Simulation summary

crystal; symmetry; system; method; remark; result; expt.
CaAl2Si2-type Mg2BaAs2; No. 164; -; DFT (r2SCAN); -; enthalpy of formation -1.15 eV atom⁻¹; -
In2TeS2; No. 36; -; r²SCAN+rVV10; -; mean atomic volume 29.4 Å^3/atom; -
orthorhombic PbCaO3; -; -; r²SCAN+rVV10; -; mean atomic volume 13.5 Å^3/atom; -
SnHgAg2SeS3; No. 8; -; HSEsol; -; mean atomic volume 24.6 Å^3/atom; -
SnCdAg2Se3S; No. 8; -; r²SCAN+rVV10; -; "D_calc 5.58 g/cm³; energy above the convex hull of competing phases 18 meV atom⁻¹; atomisation energy per atom 3.18 eV atom⁻¹"; -
Al2Ca3O6; No. 148; -; an estimate of Ce³⁺'s light (r²SCAN+U ΔSCF and a learned potential's force constants, scaled to measurement); in a strongly distorted host; estimated photon energy of 5d → 4f emission from trivalent cerium 2.58 eV; -
HgAg2GeSe2S2; No. 5; point defect Pb_Se; the study of a defect (r²SCAN+rVV10, along one configuration coordinate); -; "full width at half height of the defect luminescence band at 300 K 0.30 eV; Huang–Rhys parameter S of the defect center 38.0"; -
BaSiO3; P21/c; (100) surface; r²SCAN+rVV10; about 1.5 eV less on a face of like energy; "semi-local DFT electron affinity (EA) 1.12 eV; depth of the valence band maximum below the vacuum level in semilocal DFT 6.59 eV"; -
GaZr4N2 (0001); No. 194; -; DFT (r2SCAN); -; E_surf 2.03 J/m2; -
Sn2Fe; No. 140; -; DFT (PBEsol); -; mean atomic volume 18.1 Å^3/atom; volume = 18.92 Å³/atom (295 K, diffraction)
CdI2; No. 122; -; r²SCAN+rVV10; -; mean atomic volume 40.5 Å^3/atom; CdI2 (P3m1): volume = 35.47 Å³/atom (diffraction)
ZnHgCa2S4; No. 121; point defect V_Zn×; DFT (r2SCAN); -; change in net magnetic moment per vacancy 0.00 μ_B; -
BiAgP2S6; No. 2; -; r²SCAN+rVV10; -; magnetization M 0.00 Bohr magnetons per atom; -
Ti4HfN4; No. 12; rich: N; DFT (r2SCAN); -; "surface energy of the easiest face's energetically favored termination at the upper limit of the N chemical potential 1.75 J/m2; WF of the most easily formed facet in its most stable termination at the nitrogen-rich chemical potential limit 3.05 eV"; -
Ra8HfZr7O24; I4/mmm; -; DFT (r2SCAN); -; enthalpy of formation -3.52 eV atom⁻¹; -
Y3HfN4; Cmmm; -; DFT (r2SCAN); -; "D_calc 7.60 g/cm³; energy above the convex hull of competing phases 10 meV atom⁻¹; atomisation energy per atom 6.70 eV atom⁻¹; DOS at E_F 0.14 per eV per atom"; -